ordered ZrSi0.5Ge0.5O4 in I-4m2, tetragonal
functional: r2SCAN meta-GGA
static k value: 13.8

SrZnSbH in P3m1, trigonal
functional: HSE06 hybrid DFT
calculated E_gap: 1.77 eV

BaPtAuIn in R3m, rhombohedral
functional: r²SCAN+SOC
average DOS within approximately ±0.2 eV of the Fermi level: 0.463 states/eV per atom
mean magnitude of the group velocity on the Fermi surface: 6.309 10⁵ m/s

ordered Mo0.25W0.75 in Immm, orthorhombic, -1% biaxial strain in the (010) plane
functional: SCAN+rVV10
average volume per atom: 15.4 Å³/atom

InGa5Se5S in Cm, monoclinic, at 3 GPa
functional: MS-B86bl
calculated E_gap: 1.14 eV

GeSeS in P2/m, monoclinic
functional: r²SCAN+D3(BJ)
⟨d⟩ from the Ge site to its 6 NNs: 2.478 Å

K5AgO2Po in P4/mmm
functional: r2SCAN meta-GGA
reciprocal of the direction-averaged inverse hole effective mass: 1.626 m_0

ordered BeHgS0.5Te1.5 in Pmm2, orthorhombic
functional: HSE06 hybrid DFT
unit-cell parameter a: 4.102 Å
lattice parameter b: 4.167 Å
c lattice constant: 12.17 Å
ρ: 6.660 g/cc
mean nearest-neighbor separation: 2.512 Å
distance from mercury to the closest atom in its first coordination shell: 2.584 Å

Sr2LaTaO6 in C2/m, monoclinic
functional: r2SCAN meta-GGA
average volume per atom: 15.2 Å³/atom

ordered Ga0.5Al0.5As0.75Sb0.25 in Cmm2, orthorhombic, +2% uniaxial strain along [010]
functional: MN15
calculated minimum vertical band gap: 2.239 eV
elastic strain energy: 2.850 meV atom⁻¹
uniaxial stress (+ tensile, − compressive): 1.987 GPa

bct silicon in I4/mmm, tetragonal, +1.5% uniaxial strain along [001], other dimensions held
functional: HSE06 hybrid DFT
calculated E_gap: 0.75 eV
experiment: unstrained Si (diamond cubic, Fd-3m): band gap = 1.1 eV

RbLiPtF6 in P312, trigonal
functional: HSE06 hybrid DFT
calculated E_gap: 4.98 eV

magnesium niobate (MgNb2O6) in Pbcn, orthorhombic
functional: MACE-MPA-0 (machine-learned potential)
average volume per atom: 12.0 Å³/atom
experiment: volume = 11.31 Å³/atom (diffraction)

Cu2TeBr6 in R-3, rhombohedral, -1.2% uniaxial strain along [1-100]
functional: r²SCAN+D3(BJ)
remark: without LO-TO splitting
maximum zone-center phonon frequency (no LO-TO splitting): 209 cm^-1

NbRuCuAl in F-43m, cubic
functional: r²SCAN-L
average DOS within approximately ±0.2 eV of the Fermi level: 0.942 states/eV per atom
mean magnitude of the group velocity on the Fermi surface: 2.506 10⁵ m/s

ordered LaGaTe0.5Se1.5 in Pm, monoclinic
functional: r2SCAN meta-GGA
me*: 0.50 m_0